| Formula | Space group | Case | Functional | Result | measured |
|---|---|---|---|---|---|
| monoclinic Mo2SbS2 | P2_1/m | - | a learned potential, quasi-harmonic to first order, on a structure that the potential relaxed and DFT didn't | MLIP-predicted CLTE at T = 300 K, averaged over the three axes 6.9 10⁻⁶/K; mean linear thermal expansion coefficient from 300 to 1000 K predicted by a machine-learning potential 7.3 10⁻⁶/K; Grüneisen parameter γ at 300 K (MLIP) 0.99; constant-volume temperature derivative of pressure at 300 K from a machine-learned force field 1.94 MPa/K | - |
| tetragonal MgGa2SnN4 | I-4 | - | HSE | calculated smallest direct band-gap energy Eg,dir 2.39 eV | - |
| CaYAlO4 | I4mm | - | r²SCAN | V/N 11 Å³ per atom | - |
| sibirskite (CaBO2(OH)) | - | (10-2) slab | r²SCAN | IP 6.0 eV | - |
| orthorhombic Hf3TaGa2 (113) | Fmm2 | - | r²SCAN | γ_surf 2.2 J/m² | - |
| orthorhombic LiCaPaF8 | Pmmm | - | r²SCAN | ρ 4.69 g/cm3; energy above the lowest-energy combination of other phases 53 meV/atom; atomization energy per atom 5.45 eV per atom | - |
| tetragonal ZnCl2 (zinc chloride) | I-42d | (111) slab | r²SCAN | γ_surf 0.3 J/m² | - |
| Sr5Si2N6 | C2/c | - | diffusion Monte Carlo on cohesion (with LDA's fixed nodes) | atomisation energy per atom calculated with diffusion QMC 4.78 eV per atom | - |
| tetragonal TiHg (211) | P4/mmm | - | r²SCAN | E_vac − EF 4.0 eV | - |
| α-GaPO4 | P3121 | - | G0W0 from r2SCAN (with r2SCAN's spin-orbit coupling added) | calculated min. direct gap (G0W0, incl. SOC) 8.44 eV; calculated difference between the direct and fundamental band gaps (G0W0+SOC) 0.14 eV | - |
| cubic W3Mo (110) | Fm-3m | - | r²SCAN | γ_surf 3.4 J/m² | - |
| Cs3HSe2O8 phase III | - | - | r²SCAN | V/N 20 Å³ per atom | Cs3HSe2O8 (P21/m): volume 18.91 Å³/atom (diffraction) |
| MnCoSi2 | P21 | (101) surface, no spin | GGA-PBEsol | γ_surf 2.6 J/m² | - |
| chalcopyrite magnesium silicon phosphide | I-42d | - | the relaxation of a second structure type (r2SCAN) | DFT energy gap shift ΔEg (initial phase → α-NaFeO2-type polymorph) -1.62 eV; volumetric change ΔV/V on adopting the α-NaFeO2 structure type -20.6 % | - |
| LiCr(CO3)2 | R-3 | - | r²SCAN | V/N 9 Å³ per atom | - |
| orthorhombic GdPdZn2 | Cmcm | - | r²SCAN | modulus of rigidity (G) 27 GPa; tensile modulus 73 GPa | - |
| chalcopyrite MgSiN2 | I-42d | - | diffusion Monte Carlo on cohesion (with LDA's fixed nodes) | atomisation energy per atom calculated with diffusion QMC 5.318 eV per atom | - |
| orthorhombic Ba2CuF6 | Cmce | - | r2SCAN+U | modulus of rigidity (G) 24 GPa; tensile modulus 63 GPa | - |
| rhombohedral Zn3Al2Se6 | R3 | - | r²SCAN | magnetic moment per atom 0.0 μB per atom | - |
| orthorhombic dimanganese boride | - | - | r²SCAN | modulus of rigidity (G) 181 GPa; tensile modulus 428 GPa | - |
| tetragonal NaFe4B4 | P4_2/n | - | r²SCAN | V/N 10 Å³ per atom | - |
| Heusler Co2FeSn | - | - | PBEsol+DMFT at 600 K with a fixed double counting | relative DMFT spectral weight of the magnetic ions at the poorer gap edge (taken as 0 for no gap or a gap set by a wide band) 0.00 %; average long-lived magnetic moment of the Fe atoms from DMFT 2.64 μ_B | - |
| tetragonal Fe13Co3 | P4/mmm | - | r²SCAN | r²SCAN-calculated μ_0M_s 2.50 T | - |
| orthorhombic SrZrSe3 (strontium zirconium selenide) | Pnma | - | r²SCAN | V/N 26 Å³ per atom | - |